Calculated properties

At the LDA level, TaTe4 (space group P4/mcc) (+1.12% shear strain between [110] and [001]) shows a computed electronic band gap of 0.00 eV. Experimentally, unstrained TaTe4 (P4/mcc) has a band gap of 0 eV (metallic, no gap). At the BLYP level, Cu1 Ni1 Sr1 Zn1 (space group R3m) shows an average volume per atom of 21.1 Å3/atom. At the OFR2 level, Be2HgZnS4 (space group R3m) shows an E_f of -0.76 eV per atom. According to r2SCAN, As1 Bi1 O4 (space group I41/a) ((110) plane strained biaxially by -1.5%, remaining dimensions unchanged) has a ΔE vs. the undeformed cell of 6.014 meV atom⁻¹ and a ⟨σ_∥⟩ (tension positive) of -5.278 GPa.